Calculated properties

| Compound | Space group | experiment | Theory | Result |
|---|---|---|---|---|
| K3SbS4 | Cmc21 | a = 10.731, b = 11.279, c = 7.709 Å (powder, 295 K, synchrotron X-ray diffraction, on the paper's own axes) | revPBE | a 11.243 Å; unit-cell edge length b 11.817 Å; cell parameter along the c axis 7.998 Å |
| delafossite CuFeO2 | R-3m | a = 3.04, c = 17.17 Å (3-layer polytype, powder) | revTPSS | a 3.014 Å; cell parameter along the c axis 17.199 Å |